Calculated properties

antiferroelectric orthorhombic PbHfO3 / HSE06 / computed minimum vertical gap between the valence and conduction bands 3.82 eV [observed: band gap 3.4 eV (perovskite, optical measurement)]